* Zr₆SiP₂ in P6̄2m, #189: r2SCAN meta-GGA density 6.170 g/cm^3, average nearest-neighbour interatomic distance 2.750 angstrom, cell parameter a 7.183 angstrom, unit-cell parameter c 3.839 angstrom, mean distance d_avg of the 9 nearest atoms from the P site 2.838 angstrom
* Ni₈AgAl₃ in P6̄m2, #187: GGA-PBEsol density 7.819 g/cm^3, average nearest-neighbour interatomic distance 2.370 angstrom, cell parameter a 4.058 angstrom, unit-cell parameter c 9.803 angstrom, mean distance d_avg of the 11 nearest atoms from the Al site 2.520 angstrom
* Fe₆Al₅Ga₃ in Pm, #6: r2SCAN meta-GGA (remark: doubtful) density 5.917 g/cm^3, average nearest-neighbour interatomic distance 2.441 angstrom, cell parameter a 6.828 angstrom, lattice parameter b 4.150 angstrom, unit-cell parameter c 7.225 angstrom, ∠(a, c) of the conventional cell 111.4 deg
* SO3 in P6322: r2SCAN meta-GGA density 4.466 g/cm^3, average nearest-neighbour interatomic distance 1.697 angstrom, cell parameter a 4.218 angstrom, unit-cell parameter c 3.863 angstrom, mean distance d_avg of the 6 nearest atoms from the S site 1.697 angstrom [measured: SO3 (phase not stated): density = 2.29 g/cm³ (298 K)]
* AuCuCl6 in R-3: r2SCAN meta-GGA density 4.406 g/cm^3, average nearest-neighbour interatomic distance 2.391 angstrom, cell parameter a 6.146 angstrom, unit-cell parameter c 16.36 angstrom, mean distance d_avg of the 2 nearest atoms from the Cl site 2.398 angstrom
* Fe₂AsTe in P6₃/mmc, #194: GGA-PBEsol density 8.720 g/cm^3, average nearest-neighbour interatomic distance 2.448 angstrom, cell parameter a 3.803 angstrom, unit-cell parameter c 9.556 angstrom, mean distance d_avg of the 6 nearest atoms from the Fe site 2.510 angstrom
* HfOI₂ in R3m, #160: rev-vdW-DF2 density 7.837 g/cm^3, average nearest-neighbour interatomic distance 2.619 angstrom, cell parameter a 3.703 angstrom, unit-cell parameter c 24.00 angstrom, mean distance d_avg of the 3 nearest atoms from the Hf site 2.138 angstrom
* In2NbBr6 in C2/m: r2SCAN meta-GGA density 4.658 g/cm^3, average nearest-neighbour interatomic distance 2.732 angstrom, cell parameter a 12.57 angstrom, lattice parameter b 7.388 angstrom, unit-cell parameter c 7.656 angstrom, ∠(a, c) of the conventional cell 126.5 deg
* Ag₃PO₄ in P4̄3m, #215: r2SCAN meta-GGA density 6.091 g/cm^3, average nearest-neighbour interatomic distance 1.844 angstrom, cell parameter a 4.850 angstrom, average distance from the O site to its first coordination shell 1.543 angstrom [measured: Ag3PO4 (cubic, P-43n): density = 6.37 g/cm³ (298 K)]
* Co₃GeTe₂ in P6₃/mmc, #194: r2SCAN+rVV10 density 7.828 g/cm^3, average nearest-neighbour interatomic distance 2.437 angstrom, cell parameter a 3.899 angstrom, unit-cell parameter c 16.26 angstrom, average distance from the Co site to its first coordination shell 2.535 angstrom
* LuOH in F-43m: GGA-PBEsol density 9.468 g/cm^3, average nearest-neighbour interatomic distance 2.220 angstrom, cell parameter a 5.126 angstrom, mean distance d_avg of the 8 nearest atoms from the Lu site 2.220 angstrom [measured: a = 5.172 Å (X-ray powder diffraction)]
* CS2 in Pa-3, +0.8% biaxial strain in the (001) plane: HSE06+D3 density 1.362 g/cm^3, average nearest-neighbour interatomic distance 1.542 angstrom, smallest first-neighbour distance of sulfur 1.542 angstrom, longest S bond length in the first coordination shell 1.542 angstrom, relative change in the (001) interplanar spacing -0.715 % [measured: unstrained CS2 (Cmce): density = 1.554 g/cm³]
* Au₃NbTe₄ in Ima2, #46: r2SCAN meta-GGA density 8.747 g/cm^3, average nearest-neighbour interatomic distance 2.711 angstrom, cell parameter a 8.266 angstrom, lattice parameter b 8.430 angstrom, unit-cell parameter c 13.01 angstrom
* Ca₃ZrTi₂O₉ in P3̄m1, #164: GGA-PBEsol density 4.075 g/cm^3, average nearest-neighbour interatomic distance 2.052 angstrom, cell parameter a 5.523 angstrom, unit-cell parameter c 6.961 angstrom, mean distance d_avg of the 12 nearest atoms from the Ca site 2.789 angstrom
* Pd5Au in P4/mmm: r2SCAN meta-GGA density 13.11 g/cm^3, average nearest-neighbour interatomic distance 2.762 angstrom, cell parameter a 2.807 angstrom, unit-cell parameter c 11.73 angstrom, mean distance d_avg of the 12 nearest atoms from the Au site 2.834 angstrom
* Na2AlGaTe4 in Pc: HSE06 hybrid DFT density 3.974 g/cm^3, average nearest-neighbour interatomic distance 2.741 angstrom, cell parameter a 7.376 angstrom, lattice parameter b 10.06 angstrom, unit-cell parameter c 7.374 angstrom, ∠(a, c) of the conventional cell 94.19 deg
* Hf3FeCu in Fmmm: r2SCAN meta-GGA density 12.28 g/cm^3, average nearest-neighbour interatomic distance 2.523 angstrom, cell parameter a 5.611 angstrom, lattice parameter b 8.760 angstrom, average distance from the Hf site to its first coordination shell 2.955 angstrom
* Ag₂CdSiSeTe₃ in Aem2, #39, Cm site ordering, fraction of unlike pairs = 42%: HSE06 hybrid DFT density 5.628 g/cm^3, average nearest-neighbour interatomic distance 2.546 angstrom, cell parameter a 8.702 angstrom, lattice parameter b 8.821 angstrom, unit-cell parameter c 12.58 angstrom
* Hf₂ZrPbO₈ in P4̄2m, #111: r2SCAN meta-GGA density 9.552 g/cm^3, average nearest-neighbour interatomic distance 2.102 angstrom, cell parameter a 5.149 angstrom, unit-cell parameter c 5.137 angstrom, mean distance d_avg of the 4 nearest atoms from the Pb site 2.069 angstrom
* ScZnAlSn in Pmmm, #47: r2SCAN meta-GGA density 5.713 g/cm^3, average nearest-neighbour interatomic distance 2.965 angstrom, cell parameter a 4.176 angstrom, lattice parameter b 4.211 angstrom, unit-cell parameter c 4.233 angstrom, mean distance d_avg of the 12 nearest atoms from the Zn site 2.974 angstrom
* Ti₆CuGa₂ in P6̄2m, #189: r2SCAN meta-GGA density 5.613 g/cm^3, average nearest-neighbour interatomic distance 2.625 angstrom, cell parameter a 7.300 angstrom, unit-cell parameter c 3.142 angstrom, average distance from the Ti site to its first coordination shell 2.864 angstrom
* Co₃Fe₅ in Pmm2, #25: r2SCAN meta-GGA density 8.120 g/cm^3, average nearest-neighbour interatomic distance 2.448 angstrom, cell parameter a 2.450 angstrom, lattice parameter b 4.282 angstrom, unit-cell parameter c 8.890 angstrom, mean distance d_avg of the 12 nearest atoms from the Fe site 2.566 angstrom
* Ta₃Mo₄ in R3m, #160: r2SCAN meta-GGA density 13.27 g/cm^3, average nearest-neighbour interatomic distance 2.741 angstrom, cell parameter a 4.528 angstrom, unit-cell parameter c 19.59 angstrom, shortest interatomic distance involving Mo 2.695 angstrom
* Ru₆Zn₅Sn in Cmmm, #65: r2SCAN meta-GGA density 10.36 g/cm^3, average nearest-neighbour interatomic distance 2.583 angstrom, cell parameter a 4.297 angstrom, lattice parameter b 12.89 angstrom, unit-cell parameter c 6.087 angstrom, average distance from the Zn site to its first coordination shell 2.719 angstrom